DFT results

formula, space group, system, experimental value, functional, result
Hg2As3F, C2/c, -, -, DFT-HSE06, "theoretical smallest direct band-gap energy Eg,dir 1.71 eV"
Al4Te3SBr4, P1, -, -, r2SCAN+rVV10, mass density 3.68 g/cm3; energy relative to competing phases 31 meV atom⁻¹; cohesive energy of the solid 3.56 eV atom⁻¹
LaHfSbO₆, "P312, #149", -, -, DFT-HSE06, "theoretical smallest direct band-gap energy Eg,dir 5.30 eV; mass density 6.87 g/cm3; energy relative to competing phases 31 meV atom⁻¹"
cubic ZnIn₂S₄, -, -, "ZnIn2S4 (hexagonal, P63mc): band gap 2.4 eV (powder, UV-vis diffuse reflectance)", DFT-HSE06, "theoretical smallest direct band-gap energy Eg,dir 2.56 eV"
Na₂NbVN₄, "P4mm, #99", -, -, DFT-HSE06, theoretical electronic band gap 0.73 eV
Li₅Ti₃Ge₂B₅O₂₀, "Cmcm, #63", -, -, "the static χ⁽²⁾, static, by perturbation theory", maximum static SHG coefficient for parallel polarizations 0.00 pm/V; powder-averaged static SHG coefficient 0.00 pm/V
K₃AuCd₂Sn₂, "C2/m, #12", -, -, r2SCAN+rVV10, mass density 5.00 g/cm3; cohesive energy of the solid 2.30 eV atom⁻¹
LiBaP, "P4/nmm, #129", -, -, DFT-r2SCAN, "theoretical smallest direct band-gap energy Eg,dir 0.55 eV"
LiYCu₂P₂, "P-3m1, #164", -, -, DFT-r2SCAN, room-temperature resistivity 38.4 μΩ cm
TiO2, I4/mmm, -, "TiO2 (anatase, I41/amd): smallest direct gap 3.98 eV (experiment quoted from earlier work)", DFT-HSE06, "theoretical smallest direct band-gap energy Eg,dir 3.86 eV"
Ge₄TeSe₃, "P3m1, #156", -, -, DFT-HSE06, theoretical electronic band gap 0.25 eV
CsY(SO₃)₂, "Pa-3, #205", -, -, DFT-r2SCAN, net spin moment 0.00 μB per atom
Sc2Tc3Ru, P63/mmc, -, -, DFT-PBEsol, Allen–Dynes logarithmic average frequency 17.3 meV; London penetration depth λL in the clean limit 62 nm; coherence length ξ of the defect-free superconductor 22 nm; relative width of the superconducting gap distribution on the Fermi surface 42 %; twice the first moment of the Eliashberg function α²F(ω) 351 meV²
Hf₂FeH₂, "I4/mmm, #139", -, -, DFT-r2SCAN, maximum local magnetic moment 1.43 μB; μ_0M_s 0.00 T; modulus of the electron spin polarization P(EF) 0.0 %; energy gain of the FM state over the most stable alternative spin configuration -13 meV per magnetic atom
Li₃ClF₂, "I4/mmm, #139", -, -, DFT-r2SCAN, mean atomic volume 11.4 A^3/atom
BaBe₂Si₂, "I4/mmm, #139", -, -, DFT-r2SCAN, mass density 3.94 g/cm3; energy relative to competing phases 148 meV atom⁻¹; cohesive energy of the solid 3.92 eV atom⁻¹; DOS(EF) 0.14 per eV per atom
NaSrTl₂, "Fm-3m, #225", -, -, DFT-PBEsol, formation enthalpy -0.29 eV atom⁻¹
LiMnSb, "P4/nmm, #129", -, -, r2SCAN+rVV10, electron DOS mass 1.15 m₀; m*e along the lightest axis 0.58 m₀; m*e along the heaviest axis 0.79 m₀; energy separation to the next conduction band at the CBM 0.00 eV; density of states effective mass of holes mdh 1.72 m₀; mh* along the lightest direction 0.54 m₀
Li₂BeSiTe₄, "I-4, #82", -, -, DFT-r2SCAN, electron DOS mass 0.65 m₀; m*e along the lightest axis 0.51 m₀; m*e along the heaviest axis 0.79 m₀; energy separation to the next conduction band at the CBM 1.09 eV; density of states effective mass of holes mdh 0.51 m₀; mh* along the lightest direction 0.43 m₀
Y₂Tl, "P6₃/mmc, #194", -, -, r2SCAN+rVV10, net spin moment 0.32 μB per atom
Ba₂AcN₂I, "Pc, #7", -, -, DFT-r2SCAN, ε∞ 6.16; min. optical phonon freq. (Γ point) 30 cm-1; highest phonon frequency at Γ with the non-analytical term correction 434 cm-1; mean polar phonon frequency 70 cm-1
La2Zn5Pb, Cmcm, -, -, DFT-r2SCAN, formation enthalpy -0.47 eV atom⁻¹
Dy2CoAs2, P63/mmc, no spin, -, DFT-r2SCAN, mass density 8.68 g/cm3; DOS(EF) 0.914 per eV per atom
Na₅As₂H, "P4mm, #99", -, -, r2SCAN with independent particles and r2SCAN's gap, high-frequency dielectric constant ε∞ in the independent-particle approximation 6.48; polarization-dependent absorption edge shift 0.89 eV
CaPd₃Be₂, "P6/mmm, #191", -, -, "PBEsol, harmonic", "PBEsol frequency of the lowest zone-center optical mode (imaginary given as negative) 91 cm-1; highest Γ-point phonon frequency without LO-TO splitting (PBEsol) 567 cm-1; min ωph(q) over cell-doubling q (PBEsol, < 0 if imaginary) -43 cm-1; GGA-PBEsol frequency of the leading phonon instability (negative, 0 if absent) -43 cm-1; PBEsol highest phonon frequency ω_max 600 cm-1"
In2IBr, Pmmn, -, -, r2SCAN+rVV10, electron band mass 0.24 m₀
Zr₄RuPt, "I422, #97", -, -, DFT (LDA), mass density 9.56 g/cm3; DOS(EF) 1.38 per eV per atom
Cs₂TlBiCl₆, "R-3, #148", -, -, r2SCAN+rVV10, mean atomic volume 35.2 A^3/atom
Sr₃MgGe₂O₈, "P2₁/c, #14", -, -, DFT-r2SCAN, hole effective mass in the heaviest direction 30.65 m₀; vertical energy spacing from the valence band edge to the next band below 0.00 eV; smallest vertical gap to the next band up among states near the conduction band edge 1.10 eV; minimum VB1–VB2 splitting over states near the VBM 0.00 eV; energy separation between the CBM and the opposite-spin conduction band edge 0.00 eV; depth of the highest opposite-spin valence state below the valence band maximum 0.00 eV
Ba₂SrNbO₅(OH), "P2₁, #4", -, -, "at 0 K, r2SCAN", max. clamped EO coefficient rij 2.79 pm/V; clamped (n³r)_max 21.3 pm/V; maximum clamped n³r/ε (ε along the applied field) 0.98 pm/V
YBiO₂Cl₂, "P4/nmm, #129", -, -, DFT-r2SCAN, ε∞ 4.87
B2 CaPd, -, "wavelength: 250, thickness: 10", -, DFT-PBE, smallest principal plasma frequency ħω_p 4.68 eV; reflectance at 250 nm 27 %; negative of the ratio of the real to the imaginary part of the permittivity at 250 nm 0.00; perceptual lightness L* 81; a* value 7; CIELAB yellow-blue coordinate b* 11